* ordered Sn₀.₂₅Ge₀.₆₂₅Si₀.₁₂₅ [Pm, #6], +3% uniaxial strain parallel to [100]: DFT (PBEsol) a-axis length 7.394 Å, unit cell dimension b 4.096 Å, c-axis length 13.53 Å, density ρ 5.096 g/cm3, mean nearest-neighbor separation 2.504 Å, distance from germanium to the closest atom in its first coordination shell 2.451 Å
* AlSb [F-43m]: DFT (PBEsol) ν_H 0.271, empirically predicted hardness H_V 4.407 GPa, longitudinal sound velocity v_l (polycrystalline) 4.684 km s⁻¹, speed of sound (shear waves, polycrystal) 2.625 km s⁻¹, elastic-constant Debye temperature T_D 282.6 K [lab value: Poisson's ratio = 0.268 (isotropic average of measured elastic constants), Knoop hardness = 4 GPa, longitudinal speed of sound = 4.91 km/s, transverse speed of sound = 2.84 km/s, Debye temperature = 292 K (zincblende, 300 K)]
* ordered KCdP₀.₅Sb₀.₅ [P3m1, #156]: PET-MAD-S 1.6 (machine-learned potential) lowest q = 0 optical phonon frequency ν_opt (minus sign if imaginary) 21.98 1/cm
* HfMoN₂ [P-3m1, #164]: DFT (r2SCAN) (remark: doubtful) DOS near E_F (about ±0.2 eV) 0.281 states/eV per atom
* Sn₄Pb₉Si₃ [P3m1, #156]: DFT (PBEsol) atomic volume 35.0 Å³/atom
* monoclinic CoGe [C2/m, #12], (001) biaxial strain, ε = -0.8%: DFT (PBEsol) a-axis length 11.44 Å, unit cell dimension b 3.683 Å, c-axis length 4.889 Å, density ρ 8.609 g/cm3, mean nearest-neighbor separation 2.355 Å, distance from germanium to the closest atom in its first coordination shell 2.337 Å [lab value: CoGe (C2/m): a = 11.65, b = 3.807, c = 4.945 Å (on the paper's own axes); unstrained CoGe (Ni3Sn4 type, C2/m): density = 8.24 g/cm³ (pycnometric)]
* K4ZnAsP [R3m], +1.5% uniaxial strain along [11-20]: DFT (r2SCAN) atomic volume 35.6 Å³/atom
* Sc₂Bi₂Te₃ [R-3m, #166]: PBE+D3(BJ) density ρ 7.202 g/cm3, mean nearest-neighbor separation 2.973 Å, a-axis length 3.875 Å, c-axis length 47.38 Å, average first-shell bond length around the Te site 2.993 Å
* Cu6TaNbS8 [P-42m]: PET-OMAD-S (machine-learned potential) elastic modulus C44 18.32 GPa
* HfS₂ [P4₂/nmc, #137]: DFT (PBE) density ρ 6.506 g/cm3, mean nearest-neighbor separation 2.539 Å, a-axis length 4.389 Å, c-axis length 6.427 Å, average nearest-neighbor distance at the 2-coordinate S site 2.539 Å [lab value: HfS2 (hexagonal, P-3m1): density = 6.03 g/cm³ (theoretical density)]
* Ti3Sn [Pm-3m], +1.5% uniaxial strain along [001]: SevenNet-l3i5 (machine-learned potential) energy relative to the unstrained structure 0.498 meV/atom, uniaxial stress σ (positive in tension) 0.605 GPa
* MgAl [Pm-3m]: MEAM (force field) atomic volume 19.9 Å³/atom
* BaFCl [P4/nmm, #129]: MACE-MPA-0+D3(BJ) (machine-learned potential) atomic volume 23.6 Å³/atom [lab value: volume = 23.25 Å³/atom (diffraction)]
* Cd6S3SeTe2 [P3m1], +3% biaxial strain in the (11-20) plane: DFT (PBEsol) calculated band-gap energy 0.00 eV
* ordered PbHf₀.₅Ti₀.₅O₃ [P4/mmm, #123]: DFT (PBE) calculated lowest direct bandgap 1.688 eV
* MgZn2O3 [P3m1]: DFT (PBEsol) (remark: without LO-TO splitting) top zone-centre optical mode 582 1/cm